First-principles data

Compound & Space group & Case & Theory & Remark & Static ε$_{r}$ & lab value \\
\hline
rutile MgF2 & P42/mnm & +1.6% biaxial strain in the (001) plane, other dimensions held & DFT-PBE & - & 6 & unstrained MgF2 (P42/mnm): static permittivity = 5 (bulk value) \\
ordered Sn$_{0.25}$Si$_{0.75}$C & P-43m & - & DFT-r2SCAN & - & 11 & - \\
Li2ZrTeO6 & R3 & - & DFT-PBE & - & 23 & - \\
zinc blende ZnSe & - & -1% biaxial strain in the (111) plane & DFT-PBE & doubtful & 11 & unstrained ZnSe (zincblende, F-43m): static permittivity = 9.2 \\
InHF$_{2}$ & P4/mmm & - & DFT-PBE & - & 23 & - \\
Mg$_{5}$ZnO$_{6}$ & Cmmm & +1% biaxial strain in the (001) plane & DFT-PBEsol & - & 12 & - \\
RbLaS2 & R-3m, #166 & biaxially strained by -1.2% in the (10-10) plane & DFT-r2SCAN & - & 12 & - \\
c-BN & - & at 4.5 GPa & DFT-PBEsol & - & 7 & BN (F-43m) at ambient pressure: static permittivity = 7.1 (300 K, infrared reflectivity) \\
rutile TiO$_{2}$ & - & -3% biaxial strain in the (001) plane, other dimensions held & DFT-PBEsol & - & 114 & unstrained TiO2 (rutile, P42/mnm): static permittivity = 90 (microwave substrate) \\
alpha-BeO & - & +3.6% biaxial strain in the (0001) plane, other dimensions held & DFT-PBE & - & 8 & unstrained BeO (P63mc): static permittivity = 6.5 (298 K) \\
Cs3Cl2Br & Immm & -1.2% uniaxial strain along [100] & DFT-PBEsol & - & 6 & - \\
ScInN2 & R-3m & +1% biaxial strain in the (0001) plane & DFT-PBE & - & 52 & - \\